Calculated properties

Q: What does PBEsol give for IrZn6 (space group Fm-3m) (remark: without LO-TO splitting)?
A: The highest zone-center phonon is 252 cm-1.

Q: What does PBEsol give for Cu3Pd (space group R-3m) (remark: without LO-TO splitting)?
A: The highest zone-center phonon is 267 cm-1.

Q: What does r2SCAN give for ZrMn2 (space group I4/mmm, no. 139) (constrained to the VMn2 lattice) (remark: without LO-TO splitting)?
A: The highest zone-center phonon is 346 cm-1.

Task: estimate the r2SCAN result for Heusler TaNi2Ga (remark: without LO-TO splitting).
Answer: highest zone-center phonon 199 cm-1

Q: What does PBEsol give for 4H-zinc sulphide (space group P63mc, no. 186) (at 5 GPa) (remark: without LO-TO splitting)?
A: The highest zone-center phonon is 364 cm-1.
In the lab, ZnS (F-43m) at ambient pressure shows a highest zone-centre phonon of 277 cm⁻¹ (Raman scattering at room temperature).

Task: estimate the r2SCAN result for ordered Ba0.5Ca0.5F2 (space group I41/amd, no. 141) (remark: without LO-TO splitting).
Answer: highest zone-center phonon 362 cm-1

Task: estimate the PBEsol result for Sr3In2O6 (space group I4/mmm, no. 139) (remark: without LO-TO splitting).
Answer: highest zone-center phonon 612 cm-1

Q: What does PET-OMat-S (machine-learned potential) give for CaLaAuNi (space group Amm2) (remark: without LO-TO splitting)?
A: The highest zone-center phonon is 208 cm-1.

Task: estimate the PBEsol result for Ru2AlSi (space group Fm-3m, no. 225) (uniaxially strained by +0.5% along [110]) (remark: without LO-TO splitting).
Answer: highest zone-center phonon 357 cm-1

Q: What does PET-OMat-S (machine-learned potential) give for cubic HfV2 (space group Fd-3m) (on the lattice of TaV2) (remark: without LO-TO splitting)?
A: The highest zone-center phonon is 318 cm-1.

Task: estimate the PET-OMat-S (machine-learned potential) result for V5Si (space group Cmmm, no. 65) (remark: without LO-TO splitting).
Answer: highest zone-center phonon 380 cm-1

Q: What does r2SCAN give for Pb2HgSe2Te (space group P-3m1, no. 164) (remark: without LO-TO splitting)?
A: The highest zone-center phonon is 137 cm-1.

Task: estimate the r2SCAN result for TlSnGaF6 (space group P3, no. 143) (remark: without LO-TO splitting).
Answer: highest zone-center phonon 546 cm-1

Task: estimate the GFN1-xTB (tight binding) result for InGa3As4 (space group P-43m) (remark: without LO-TO splitting).
Answer: highest zone-center phonon 229 cm-1

Task: estimate the rVV10 result for WVMo2S8 (space group P-6m2, no. 187) (remark: without LO-TO splitting).
Answer: highest zone-center phonon 440 cm-1

Task: estimate the PBEsol result for InGaSSe2 (space group Cc, no. 9) (remark: without LO-TO splitting).
Answer: highest zone-center phonon 368 cm-1